{"formula": "hexagonal ordered NaBeP0.5As0.5", "sg": "No. 187", "xc": "HSE", "theoretical E_g^dir [eV]": 2.225}
{"formula": "orthorhombic ordered In0.5Al0.5Bi", "sg": "No. 59", "xc": "r²SCAN", "Θ_D (elastic) [K]": 175.3}
{"formula": "tetragonal Zr3Se2", "sg": "No. 139", "xc": "BEEF-vdW", "elastic tensor component C33 [GPa]": 35.84, "elastic tensor component C44 [GPa]": 24.39, "Poisson's ratio (Voigt–Reuss–Hill average)": 0.200}
{"formula": "orthorhombic ordered Ga0.2Al0.8N", "sg": "No. 44", "case": "uniaxial strain ∥ [100]: +1%", "xc": "GGA-PBEsol", "lowest Γ-point phonon frequency excluding acoustic modes (imaginary reported as negative) [cm⁻¹]": 157.0, "directionally averaged lattice thermal conductivity κ_L at 300 K [W m⁻¹ K⁻¹]": 100.1, "directionally averaged lattice thermal conductivity at 300 K without isotope scattering [W m⁻¹ K⁻¹]": 103.2}
{"formula": "tetragonal Rb2AsOF5", "sg": "No. 107", "xc": "vdW-DF2", "remark": "doubtful", "hole effective mass (harmonic mean over directions) [m_e]": 3.818}
{"formula": "Hf2MoPt", "sg": "P4/mmm", "xc": "r²SCAN", "unit cell dimension a [Å]": 3.338, "c-axis length [Å]": 6.473, "theoretical density [g/cm^3]": 14.92, "mean nearest-neighbour (NN) spacing [Å]": 2.852}
{"formula": "ZnCd2HgS3Se", "sg": "Pm", "xc": "HSE", "highest zone-center phonon frequency of the computed cell [cm⁻¹]": 293.4, "ΔH_mix relative to Cd3HgS3Se (Pm) and Zn3HgS3Se (Pm) [meV atom⁻¹]": 9.651}
{"formula": "rhombohedral antimony(III) telluride", "sg": "No. 166", "case": "uniaxial strain ∥ [1-100]: +1.6%", "xc": "MACE-MPA-0+D3(BJ) (machine-learned potential)", "volume [Å³/atom]": 31.6, "lab value": "unstrained Sb2Te3 (R-3m): volume = 31.97 Å³/atom (302 K, diffraction)"}
{"formula": "Sc3TiZn4", "sg": "P4/mmm", "xc": "WC", "electronic density of states near the Fermi level (within about 0.2 eV) [states/eV per atom]": 0.968}
{"formula": "rhombohedral IrNaF6", "sg": "No. 166", "xc": "r²SCAN", "volume [Å³/atom]": 13.4}
{"formula": "monoclinic ordered Ba1.5Sr0.5H3Br", "sg": "No. 8", "xc": "r²SCAN", "theoretical density [g/cm^3]": 4.398, "mean nearest-neighbour (NN) spacing [Å]": 2.696, "unit cell dimension a [Å]": 16.89, "length of lattice vector b [Å]": 4.387, "c-axis length [Å]": 7.590, "conventional unit-cell parameter β [degrees]": 116.7}
{"formula": "trigonal PbGe8Si3", "sg": "No. 156", "xc": "vdW-DF2", "remark": "without LO-TO splitting", "highest phonon wavenumber at q = 0 (without LO–TO splitting) [cm⁻¹]": 342}